According to GFN1-xTB (tight binding), Sn2Si3Ge5C10 (C2) has a polycrystalline longitudinal elastic wave velocity v_l of 7.626 km s⁻¹, a v_t (polycrystal) of 4.426 km s⁻¹ and a θ_D^el of 635.5 K.

At the r2SCAN+D3(BJ) level, an atomically thin sheet of GeCrTe₃ (R3̄, rhombohedral) (1-layer slab) shows an energy of cleavage of 0.33 J/m2.

According to SCAN, the (010) surface of NbVO5 (Cm) (7.5 Å film) has an E_vac − E_VBM of 7.38 eV.

Experiment gives Al3GaO6 (alloy, R-3c) a band gap of 7.88 eV (film, XPS energy-loss onset). At the PBEsol level, the neutral oxygen vacancy (V_O) (site 6 of 6) in Al₃GaO₆ (Cm, monoclinic) (cell size N_atoms = 30) shows a calculated largest E_g near the Fermi energy of 2.585 eV and a calculated HOMO-LUMO energy gap ΔE_HL of 2.585 eV.

According to LDA, the (001) lithium scandate surface (P4₁2₁2, tetragonal) (film 9.9 angstroms in thickness) has an E_vac − E_VBM of 5.35 eV.

According to AM05, MgCd2HgSe4 (Cm) has an enthalpy of formation of -0.67 eV atom⁻¹.

According to r²SCAN, the (111) surface of fluorite-type CoSi2 (Fm-3m) (18.6 Å film) has a surface energy γ of 1.71 J/m2.

According to r2SCAN0, ScAlInGaO₆ (R3, rhombohedral) has a calculated energy gap of 5.96 eV.

According to LDA, boron substituting for silicon (B_Si) (next to 1 Ge and 3 Si) in GeSi₃ (P2/m, monoclinic) (sublattice concentration 1/24) has a substitution energy of 0.77 eV.

According to LDA, InGaSe₂ (P3m1, trigonal) has a volume of 25.4 A^3/atom.

At the LDA level, Fe substituting for Co (site 1 of 3) in RuCo5Al6 (P4/mmm) (1 in 10) (remark: doubtful: it includes the strain energy of another functional's geometry) shows a substitution energy of 0.48 eV.

According to HSE06, MgZn₇S₆Se₂ (P3m1, trigonal) has a calculated largest E_g near the Fermi energy of 2.763 eV and a calculated HOMO-LUMO energy gap ΔE_HL of 2.763 eV.